First-principles data

HSE06 predicts that K2TlSbI6 (R3) has a calculated band gap of 2.08 eV.
HSE06 predicts that Cs2Ta3I9 (C2/m) has a calculated band gap of 1.70 eV.
HSE06 gives Y3Cu3Sb4 (I-43d) a calculated band gap of 0.63 eV.
HSE06 predicts that CsGa4As3S2 (P-4m2) has a calculated band gap of 1.62 eV.
r²SCAN gives elpasolite ScKCs2Cl6 a calculated band gap of 4.53 eV.
PBE predicts that H3PO2 (P21212) has a calculated band gap of 5.75 eV.
HSE06 gives BiLi4S2Cl3 (R-3m, rhombohedral) a calculated band gap of 2.48 eV.
HSE06 predicts that PbCdPo2 (P212121, orthorhombic) has a calculated band gap of 0.85 eV.
HSE06 gives Mg3LaAs3 (R3m, rhombohedral) a calculated band gap of 1.15 eV.
HSE06 gives Au2BaO4 (I41/a, tetragonal) a calculated band gap of 3.09 eV.
r2SCAN+rVV10 predicts that Sr2MgO2Cl2 (I4/mmm) has a calculated band gap of 4.23 eV.
r²SCAN predicts that WHfO4 (P21/c, monoclinic) has a calculated band gap of 0.00 eV.
HSE06 predicts that BaPdF4 (I4/mcm) has a calculated band gap of 3.81 eV.
r2SCANh predicts that Ti2Lu5LiO12 (P21/c, monoclinic) has a calculated band gap of 4.81 eV.
DD-r2SCANH with spin-orbit coupling predicts that monoclinic ZrLi2O3 has a calculated band gap of 6.75 eV. Experiment gives it a smallest direct gap of 5.5 eV (powder, UV-vis diffuse reflectance).
QSGW gives B3O4F (Pna21, orthorhombic) a calculated band gap of 13.76 eV.
HSE06 predicts that ScCuS2 (P3m1, trigonal) has a calculated band gap of 1.89 eV. Experiment gives it a band gap of 2.05 eV (powder, diffuse reflection spectroscopy).
HSE06 gives NbTiKO5 (P21/m, monoclinic) a calculated band gap of 4.46 eV. When NbTiKO5 (Pnma) is measured, the band gap is 3.6 eV (powder).
HSE06 predicts that Cd3SbI3 (Pm, monoclinic) has a calculated band gap of 1.53 eV.
r2SCAN+rVV10 gives SnCs2I2Cl4 (I4/mmm, tetragonal) a calculated band gap of 1.54 eV.
HSE06 predicts that IrBiS (P213, cubic) has a calculated band gap of 1.44 eV.
PBE gives MnRuAl (P3m1) a calculated band gap of 0.00 eV.
HSE06 predicts that BiKCs2F6 (I4/m, tetragonal) has a calculated band gap of 6.35 eV.
r²SCAN predicts that RhCo2Hf3As3 (P3m1, trigonal) has a calculated band gap of 1.14 eV.